Calculated properties

Q: What does DFT (PBE) give for the manganese palladium germanide Mn₆Pd₆Ge₅ [P6̄2m]?
A: The anisotropy field μ0H_A (PBE) is 0.3 T, the dimensionless magnetic hardness κ from DFT-PBE is 0.39, the BH_max limit (DFT-PBE) is 161 kJ/m³ and the magnetization μ_0M (PBE) is 0.98 T.

Q: What does DFT (PBE) give for the rubidium scandium oxide RbScO₂ [R3̄m]?
A: The volume is 15.0 Å^3/atom.
Experiment gives RbScO2 (P63/mmc) a volume of 14.63 Å³/atom (diffraction).

Task: estimate the r2SCAN+rVV10 result for CsOH·2H2O [I4mm].
Answer: calculated electronic band gap 5.63 eV

Task: estimate the r2SCAN+rVV10 result for PbSc2Se4 [Cmcm].
Answer: incompressibility 63 GPa

Q: What does r2SCAN+U give for alpha-iron(II) sulphate [Cmcm]?
A: The enthalpy of formation is -1.64 eV per atom.
As measured, FeSO4 (Cmcm) has a formation enthalpy of -928.85 kJ/mol (298 K).

Task: estimate the r2SCAN meta-GGA result for ordered ZrI₀.₅BrCl₁.₅ [Amm2].
Answer: volume 34.1 Å^3/atom

Q: What does r2SCAN+U give for the rubidium lithium manganese iodide RbLiMnI₄ [I4̄]?
A: The magnetic moment is 0.00 μB per atom.

Q: What does r2SCAN+U give for the manganese neptunium fluoride MnNpF₆ [R3̄]?
A: The maximum local magnetic moment is 4.24 μB, the spontaneous magnetization is 0.67 T and the E(lowest non-FM order) − E(FM) is 7 meV per magnetic atom.

Q: What does PBE0 give for NaBeF3 [Pm-3m]?
A: The volume is 8.7 Å^3/atom.

Q: What does DFT (PBE) give for BaZn2P2 [I4/mmm]?
A: The calculated electronic band gap is 0.00 eV.

Task: estimate the r2SCAN meta-GGA result for K2CuFeF6 [Fm-3m].
Answer: calculated electronic band gap 0.06 eV

Q: What does r2SCAN+U give for Co3O4 [I222]?
A: The volume is 12.9 Å^3/atom.
As measured, Co3O4 (Fd-3m) has a volume of 9.37 Å³/atom (diffraction).

Q: What does r2SCAN meta-GGA give for Rb2NaOsO6 [P4mm]?
A: The volume is 16.3 Å^3/atom.

Task: estimate the rev-vdW-DF2 result for ordered ThSe₀.₅S₁.₅ [Pmn2₁].
Answer: magnetic moment 0.00 μB per atom

Q: What does r2SCAN meta-GGA give for the sodium silver cobalt fluoride Na₂AgCoF₆ [P2₁/c]?
A: The enthalpy of formation is -2.33 eV per atom.

Q: What does DFT (PBE) give for V4O7 [R3m]?
A: The maximum local magnetic moment is 1.34 μB, the spontaneous magnetization is 0.51 T, the unsigned degree of spin polarisation at E_F is 100 % and the E(lowest non-FM order) − E(FM) is 22 meV per magnetic atom.